formula	symmetry	case	measured	theory	remark	result
Hg$_4$K$_3$CsSb$_4$	P2/m	uniaxial strain ∥ [100]: +4.5%	-	GGA-PBE	-	uniaxial stress, positive in tension 1.858 GPa
anatase titania	-	uniaxial [001] strain of -2.25%, laterally clamped	unstrained TiO2 (anatase, I41/amd): highest zone-centre phonon 639 cm⁻¹ (powder, Raman)	GGA-PBE	without LO-TO splitting	highest zone-center phonon frequency 610 cm-1
NiCrO4	Cmcm	-1% uniaxial strain along [100]	-	r²SCAN	-	net magnetic moment 0.3 μB/atom
Ga$_2$SnO$_4$	Ama2	-	-	MACE-MPA-0 (machine-learned potential)	-	volume 16 Å³/atom
Sn$_2$Cu$_2$Ni$_3$Co	Pm	under biaxial strain of +0.8% in the (010) plane	-	GGA-PBEsol	doubtful	largest spin moment on one atom 0.416 μB
cubic TaPb$_2$ScO$_6$	-	-	-	PBE0	-	theoretical smallest direct gap 4.848 eV
Al$_4$CuPt	Cmmm	pressure: 12 GPa	-	r²SCAN	-	volume 15 Å³/atom
ZnCdSeTe	Pmm2	under biaxial strain of -1% in the (001) plane	-	LDA	-	lowest optical phonon at the zone centre (negative if imaginary) 45.56 cm⁻¹